In2AsSeI (P3m1) by r²SCAN+rVV10 → volume 31.9 Å³/atom
KCu3Te2 (C2/m) by r²SCAN → volume 23.6 Å³/atom; vs observed: volume = 23.66 Å³/atom (diffraction)
YAgMgCl6 (P312) by r²SCAN+rVV10 → volume 24.9 Å³/atom
YTc2Si2 (I4/mmm) by r²SCAN → volume 17.1 Å³/atom
1T-ZrTe2 (P-3m1) by r²SCAN+D4 → volume 31.5 Å³/atom
BaAgO3 (Pm-3m) by r²SCAN → volume 14.0 Å³/atom
KBa2Ge2Cl (Cmmm) by r²SCAN → volume 34.5 Å³/atom
CaNiN (P-6m2) by r²SCAN+rVV10 → volume 17.6 Å³/atom; vs observed: CaNiN (P42/mmc): volume = 14.98 Å³/atom (diffraction)